DFT-PBEsol predicts that the (110) surface of ZnV2O6 (Amm2) (7.4 Å film) has a mean distance to the nearest neighbour of 1.710 Å, a distance between the film's outermost nuclei of 6.716 Å and a shortest distance between two atoms of 1.586 Å.
MS-PBEl predicts that Hf2VS4Te2 (C2/m) (remark: doubtful: it includes the strain energy of another functional's geometry) has an energy of formation of -1.00 eV/atom.
DFT-PBEsol gives the neutral Pd vacancy (V(Pd)) in YPd2Zn4 (P42/mnm) (vs. pure elements, 28 atoms/cell) a defect formation energy of 1.74 eV.
DFT (LDA) gives a (101) slab of CoIn2 (I4/mcm) (8.4 Å thick film) a density of states within about 0.2 eV of the Fermi level of 0.898 states/eV per atom.
BEEF-vdW gives CaCuO2 (Cmmm) a density of states within about 0.4 eV of the Fermi level of 0.335 states/eV per atom.
HSE03 gives HoH3O3 (P63/m) a net moment of 0.57 μB/atom. In the lab, it shows a saturation moment per atom of 1.086 μB (single crystal, along c, saturation magnetization in fields up to 14 kG).
DFT-HSE06 predicts that Zn-site Te (Te(Zn)) in wurtzite zinc(II) oxide (P63mc) (sublattice concentration 1/18) (remark: doubtful) has a substitution energy of 4.83 eV.
r²SCAN+SOC predicts that Ge-site In (In(Ge)) in ZrCuGe (I4/mmm) (sublattice concentration 1/10) has a density of states within about 0.4 eV of the Fermi level of 0.361 states/eV per atom.
SOGGA predicts that HMnCl3 (P-1) (remark: not the ground state) has a largest spin moment on one atom of 4.437 μB.
DFT-r2SCAN predicts that a sheet of V2CS2 (P-3m1) (3 layers) has a density of states within about 0.2 eV of the Fermi level of 0.327 states/eV per atom.
SCAN+rVV10 gives a (10-10) slab of Mg6AuBi2 (P-62m) (6.6 Å thick film) a work function of 4.07 eV.
DFT-PBEsol gives a thin (10-10)-oriented layer of YbAuSb (thickness: approx. 8 Å) a lattice constant a of 4.656 Å, a lattice constant b of 7.405 Å, a mean distance to the nearest neighbour of 2.829 Å and a height between the outermost atoms of 6.877 Å.
r²SCAN+D3(BJ)-ATM gives neutral antisite Cu on the Sn sublattice (Cu(Sn)) in CuSn2GaO4 (C2/m) (32-atom supercell) a computed widest gap near the Fermi level of 1.039 eV and a computed gap between filled and empty levels of 0.034 eV.
r²SCAN+rVV10 predicts that a sheet of MoSeTe (Imm2) (1 layer) has a mean distance to the nearest neighbour of 2.590 Å, a height between the outermost atoms of 3.635 Å, a lattice constant a of 3.421 Å and a lattice constant b of 5.913 Å.
DFT-PBEsol gives Ni-site Fe (Fe(Ni)) in PtNiCu3 (C2) (sublattice concentration 1/7) a density of states within about 0.4 eV of the Fermi level of 0.830 states/eV per atom, a spin polarisation near the Fermi level of -15.39 %, a net spin moment of the cell of 4.138 μB and a largest spin moment on one atom of 2.983 μB.
DFT-PBEsol predicts that PdAu3Al (C2/m) has a lowest optical phonon at the zone centre (negative if imaginary) of 44.37 cm⁻¹.
r²SCAN+SOC predicts that Rb2GeBr2I2 (I4/mmm) has a hole mass (harmonic mean over directions) of 0.190 m_e.
DFT-r2SCAN gives YAgS2 (P3m1) a computed band gap of 2.50 eV.
optB88-vdW gives Pb substituting for Lu in zircon-type LuVO4 (I41/amd) (1 in 6) a computed widest gap near the Fermi level of 1.869 eV and a computed gap between filled and empty levels of 0.000 eV. Experiment gives undoped LuVO4 (I41/amd) a band gap of 3.8 eV (single crystal).
DFT-HSE06 gives Ge-site As (As(Ge)) (site 1 of 2) in Ge3Si5 (I-42m) (sublattice concentration 1/24) a computed widest gap near the Fermi level of 1.004 eV and a computed gap between filled and empty levels of 0.000 eV.
HSE06+D3 predicts that PNF2 (Cmc21) has a computed band gap of 7.49 eV.
DFT (LDA) gives Rh substituting for Ir in IrAlF6 (R-3) (1 in 4) a computed widest gap near the Fermi level of 1.203 eV and a computed gap between filled and empty levels of 1.203 eV.
DFT (LDA) gives a (100) slab of RuRh2Pt (I4/mmm) (7.6 Å thick film) (remark: doubtful: it includes the strain energy of another functional's geometry) a surface energy of 3.26 J/m2.
optB88-vdW gives Pt2Pd3Cu (P4/mmm) a density of states within about 0.2 eV of the Fermi level of 1.546 states/eV per atom.
DFT-r2SCAN predicts that a neutral Ga vacancy in PtAuGa2 (P-3m1) (36-atom cell) has a mean outward shift of the defect site's first shell of neighbours of -0.001 Å and a largest shift of a host atom of 0.068 Å.
DFT-r2SCAN predicts that SrPtAl6 (P4/mmm) has a lattice constant a of 4.330 Å and a lattice constant c of 8.513 Å.
rVV10 gives Hf2TiS5Se (Cm) (remark: doubtful) a mean electron mass of 0.72 m_e.
SCAN+rVV10 gives neutral antisite Si on the Mo sublattice (Si(Mo)) in W2MoSiC4 (P3m1) (vs. pure elements, 32 atoms/cell) (remark: doubtful: it includes the strain energy of another functional's geometry) a defect formation energy of -0.38 eV.
r²SCAN+rVV10 gives the neutral H interstitial (H(i)) in VMo2NbSe8 (P-6m2) (vs. pure elements, 36 atoms/cell) a defect formation energy of 0.08 eV.
rev-vdW-DF2 gives Sn substituting for Ti in TiBrI2 (Amm2) (1 in 8) a density of states within about 0.4 eV of the Fermi level of 0.754 states/eV per atom.
SG4 predicts that neutral antisite Pd on the Te sublattice (Pd(Te)) in Pd7Te (Fm-3m) (supercell of 32 atoms, under tellurium-rich conditions) has a defect formation energy of 1.20 eV.
DFT-HSE06 gives the (10-10) surface of Ti2CuAl3 (P63/mmc) (13.3 Å film) a net moment of 0.35 μB/atom.